Simulation summary

* Li8BaCd in #166: DFT-r2SCAN formation energy from the elements -0.03 eV atom⁻¹
* TaWTe4 in #31: rev-vdW-DF2 formation energy from the elements -0.21 eV atom⁻¹
* Ba3BN2I3 in #11: r2SCAN+rVV10 computed minimum direct energy gap 3.15 eV
* La2Ni2I in #12: r2SCAN, harmonic lowest zone-centre optical mode frequency calculated with r2SCAN (negative if imaginary) 22 cm^-1, r2SCAN frequency of the highest-lying Γ phonon before the LO-TO correction 229 cm^-1, lowest phonon frequency at cell-doubling wave vectors from r2SCAN (negative values denote imaginary modes) -10 cm^-1, largest-magnitude imaginary frequency in the r2SCAN phonon spectrum (shown as negative, 0 if none) -10 cm^-1, highest frequency in the r²SCAN phonon dispersion 229 cm^-1
* RbScSe2 in #166: r2SCAN+rVV10 magnetic moment per atom 0.00 μ_B/atom
* Pb2BrCl3 in #160: DFT-r2SCAN cell volume per atom 30.0 Å³ per atom
* GaGe2As in #160: r2SCAN+D4 magnetic moment per atom 0.00 μ_B/atom
* Sc2PI2 in P-3m1: DFT-PBEsol line resistivity at 8 nm linewidth and 300 K (square cross-section) 34.0 micro-ohm cm
* HfOCl2 in #11: r2SCAN+rVV10 formation energy from the elements -2.75 eV atom⁻¹
* WPd4Pt4 in #139: DFT-r2SCAN mass per unit volume 16.99 g/cm^3, energy above the lowest-energy combination of other phases -2 meV atom⁻¹, E_coh 5.41 eV atom⁻¹, density of states at the Fermi energy 0.94 per eV per atom
* Th4Si3As in #221: DFT-r2SCAN cell volume per atom 27.7 Å³ per atom
* NiPtBe2 in Fm-3m: a learned potential, which relaxed it where DFT didn't volume after relaxation with a machine-learning potential only 9.97 Å³ per atom, E_form (relaxed and evaluated with an ML potential) -0.658 eV atom⁻¹, E_hull (ML potential only, no DFT relaxation) -37 meV atom⁻¹
* Sc2W2AlC2N in #166: DFT-r2SCAN cell volume per atom 12.3 Å³ per atom
* CaPdGe in #62: DFT-r2SCAN mass per unit volume 6.12 g/cm^3, energy above the lowest-energy combination of other phases 24 meV atom⁻¹, E_coh 4.16 eV atom⁻¹, density of states at the Fermi energy 0.48 per eV per atom
* LiGa2Al in #123: DFT-r2SCAN mass per unit volume 4.58 g/cm^3, energy above the lowest-energy combination of other phases 65 meV atom⁻¹, E_coh 2.86 eV atom⁻¹, density of states at the Fermi energy 0.28 per eV per atom
* NaCaTi2SiO6(PO4) in #5: DFT-r2SCAN computed minimum direct energy gap 3.53 eV
* VO(OH) in #31: r2SCAN+D4 computed VBM–CBM gap 0.00 eV
* CaPb2I6 in #162: r2SCAN+rVV10 mass per unit volume 5.37 g/cm^3, energy above the lowest-energy combination of other phases 0 meV atom⁻¹, E_coh 3.01 eV atom⁻¹
* Na7S2Cl3 in P3m1: r2SCAN+rVV10 cell volume per atom 24.8 Å³ per atom
* Nb2C in #164: DFT-PBEsol intrinsic (phonon-limited) resistivity along the easy transport direction at 300 K 34.15 micro-ohm cm, resistivity anisotropy ρ_max/ρ_min 1.05, line resistivity at 8 nm linewidth and 300 K (square cross-section) 62.0 micro-ohm cm
* NaGe2N3 in #36: DFT-r2SCAN εs 9.1
* Yb7Au3 in #186: DFT-r2SCAN magnetic moment per atom 0.00 μ_B/atom
* NaTaWB6 in #160: DFT-r2SCAN cell volume per atom 9.0 Å³ per atom
* LuPt in Cmcm: DFT-PBEsol mass per unit volume 15.15 g/cm^3, density of states at the Fermi energy 0.63 per eV per atom
* RaPb2Cl6 in #150: the Bethe-Salpeter equation (on r2SCAN's bands) Eb^BSE (lowest singlet exciton) 0.414 eV, E(first bright exciton) − E(S1) 0.000 meV, total oscillator strength of the lowest bright exciton 0.96 per nm³, oscillator strength f of the lowest-energy bright exciton, maximized over light polarization 2.9 per nm³, energy of the lowest singlet exciton relative to the lowest triplet 305.0 meV
* TlSbS2 in #11: DFT-HSE06 formation energy from the elements -0.34 eV atom⁻¹
* LiSbSe2 in #15: the Wannier-Mott model (on r2SCAN's masses and permittivity) exciton radius in the hydrogenic Wannier-Mott model 64.5 Å, excitonic binding energy EB from the Mott–Wannier model 0.008 eV
* Na2Nb4O11 in Cmm2: DFT-r2SCAN cell volume per atom 13.1 Å³ per atom [measured: Na2Nb4O11 (C2/c): volume 12.01 Å³/atom (diffraction)]
* LiCu2P2 in #139: DFT-r2SCAN minimum over directions of the r2SCAN phonon-limited resistivity ρ at 300 K 8.52 micro-ohm cm, ratio of the largest to the smallest principal resistivity calculated with r2SCAN 1.3, phonon-limited resistivity at 77 K from the Ziman formula (r2SCAN) 1.37 micro-ohm cm, temperature coefficient of resistivity (TCR) due to electron-phonon scattering at 300 K 0.384 % per K, r2SCAN Drude scattering time τ at 300 K 20.3 fs, intraband plasma energy at the r2SCAN level 4.90 eV
* MgHgSe2 in P-4m2: r2SCAN+rVV10 m*_DOS,e 0.12 m_e, electron effective mass in the lightest direction 0.12 m_e, largest principal value of the conduction-band effective mass tensor 0.15 m_e, interband spacing to the next-higher band at the electron band edge 2.70 eV, hole density-of-states effective mass 1.55 m_e, hole effective mass in the lightest direction 0.77 m_e
* KSnAs in #186: r2SCAN+rVV10 computed EP at the smallest direct gap 1.75 eV, computed offset of the absorption edge above Eg 0.51 eV
* SrNi2Si in P63/mmc: DFT-PBEsol line resistivity at 8 nm linewidth and 300 K (square cross-section) 14.1 micro-ohm cm